Computed values

Compound  Symmetry  System  measured  Theory  Volume per atom [Å3/atom]
AlHf  P-6m2  +2% uniaxial strain along [1-100]  -  vdW-DF-cx  19
Hg2Cd2S3Se  Cm  -  -  SevenNet-l3i5 (machine-learned potential)  28
NiCo7Fe2  P3m1  +1.5% biaxial strain in the (0001) plane  -  MEAM (force field)  11
MoTiZnO6  Cm  -  -  LDA  11
Mn3Ni3Sn2  Amm2  -1.2% biaxial strain in the (001) plane  -  SevenNet-l3i5 (machine-learned potential)  14
Cr2OSe  P-4m2  spins alternating (100) planes  -  LDA  15
GaSc2YN4  I4/mmm  -  -  PBEsol  12
Mo3WTa3  R3m  -  -  PET-OMat-S (machine-learned potential)  17
TiGeSi2O8  P3m1  at 5 GPa  -  PET-OMAD-S (machine-learned potential)  19
Mg2AsI  R3m  +3% uniaxial strain along [11-20]  -  SCAN  32
Ta2WCo9  R3m  -0.75% uniaxial strain along [0001]  -  vdW-DF-cx  11
Si5Ge3  P-43m  -2% biaxial strain in the (110) plane  -  GFN1-xTB (tight binding)  22
beta′-molybdenum trioxide  P2_1/c  +0.5% biaxial strain in the (001) plane  unstrained MoO3 (P21/c): volume 13.34 Å³/atom (diffraction)  r²SCAN  14
AlYSc2O6  R32  -  -  SevenNet-l3i5+D3(BJ) (machine-learned potential)  12
Zn3CaS4  Amm2  -  -  PBE  24
HfZrSe4  P-4m2  -  -  SCAN  24
Bi2LiNaO6  R3  -  -  LDA  12
GaBAsSb  R3m  -  -  PET-OMAD-S (machine-learned potential)  20
Li8HfO6  R-3  at 9 GPa  -  PBEsol+U  8
ZnMgTe2  P3m1  -  -  PBE  32
hafnium silicate  P-6m2  -4.5% biaxial strain in the (0001) plane  unstrained HfSiO4 (I41/amd): volume 10.73 Å³/atom (diffraction)  PBEsol  22
BaFI  F-43m  at 4 GPa  BaFI (P4/nmm) at ambient pressure: volume 28.74 Å³/atom (diffraction)  SevenNet-0+D3(BJ) (machine-learned potential)  32
CdAl2S4  Fd-3m  at 1.5 GPa  CdAl2S4 (I-4) at ambient pressure: volume 22.82 Å³/atom (diffraction)  PET-MAD-S 1.6 (machine-learned potential)  19
β-quartz germanium dioxide  P6_222  -  GeO2 (P42/mnm): volume 9.22 Å³/atom (diffraction)  PBE  17